With r2SCAN meta-GGA, we obtain for an As_{Sn} center (5-fold site) in orthorhombic LaNiAuSn2 (Cmme, no. 67) (1 in 12) a lattice parameter a of 6.440 Å, a b of 6.454 Å, a lattice parameter c of 10.45 Å, a ⟨dNN⟩ (dopant site, 5-fold coordination) of 2.666 Å and a volumetric strain based on volume per atom of -1.104 %.

Calculations on trigonal Zr3Ti2NbN6 (P3m1, no. 156) with DFT (PBEsol) yield an elastic constant C33 of 460.0 GPa, an elastic constant C44 of 211.8 GPa and a Poisson's ratio (Hill) of 0.254.

Calculations on a Re_{Zr} center (4-fold site) in tetragonal Zr3GeO8 (I-42m, no. 121) (1 in 12) with HSE06 hybrid DFT yield a substitution energy of 8.48 eV.

Calculations on hexagonal LaV6Sn6 (P6/mmm, no. 191) with r2SCAN meta-GGA yield a N(E) within ~0.4 eV of EF of 0.608 states/eV per atom, a GH of 84.72 GPa, a VRH-averaged elastic modulus E of 207.4 GPa, an elastic constant C11 of 236.2 GPa, an elastic constant C12 of 71.82 GPa and an elastic constant C13 of 60.32 GPa.

Calculations on orthorhombic Ni8InAu3Zn4 (Immm, no. 71) with PET-OMat-S (machine-learned potential) yield a volume per atom of 13.4 Å3/atom.

With N12, we obtain for a C_{B} center in tetragonal YRh4B4 (P42/nmc, no. 137) (1 in 16) a N(E) within ~0.4 eV of EF of 0.407 states/eV per atom.

Calculations on Zn7S3Te4 (Imm2) with r2SCAN meta-GGA yield an enthalpy of formation of -0.69 eV per atom.

Calculations on triclinic CuAsO2 (P-1, no. 2) with MS1 yield a hole effective mass (harmonic mean over directions) of 1.035 m0.

With r2SCAN+SOC, we obtain for a Zn_{Au} center (next to 6 Bi and 2 Cu) in trigonal Au2Cu4Sn3Bi3 (P3m1, no. 156) (1 in 6) a N(E) within ~0.4 eV of EF of 0.384 states/eV per atom.

With r2SCAN meta-GGA, we obtain for tetragonal Ca4AgAuCu8As6 (I-42m, no. 121) a N(E) within ~0.4 eV of EF of 0.281 states/eV per atom and a mixing enthalpy with respect to P-4m2 Ca2AgCu4As3 and P-4m2 Ca2AuCu4As3 of -0.427 meV per atom.

Calculations on Ta5NbMo6 (Immm) with PET-OMat-S (machine-learned potential) yield an enthalpy of formation of -0.16 eV per atom.

With r2SCAN meta-GGA, we obtain for the (10-11) surface of ScCo6Ge4Si2 (P6/mmm) (7.4 Å film) a workfunction of 4.96 eV.

With optPBE-vdW, we obtain for hexagonal Mg3Pt2PdGa3 (P-62m, no. 189) a theoretical energy band gap of 0.00 eV.

With DFT (PBEsol), we obtain for Mo4WAl (C2/m) a bulk modulus B of 248 GPa.

Calculations on a neutral Va_{Pt} center in rhombohedral Pt6Ga8Si (R-3, no. 148) (30-atom cell) with r2SCAN meta-GGA yield an average outward relaxation of the first-neighbor shell around the defect of -0.053 Å and a greatest distance moved by any host atom of 0.227 Å.

As measured, Na3ScF6 (P21/c) has a = 5.595 Å (single crystal, single-crystal X-ray diffraction, on the paper's own axes). Calculations on monoclinic Na3ScF6 (sodium hexafluoroscandate) (P21/c, no. 14) with HSE06 hybrid DFT yield a lattice parameter a of 5.601 Å, a b of 5.815 Å and a lattice parameter c of 9.827 Å.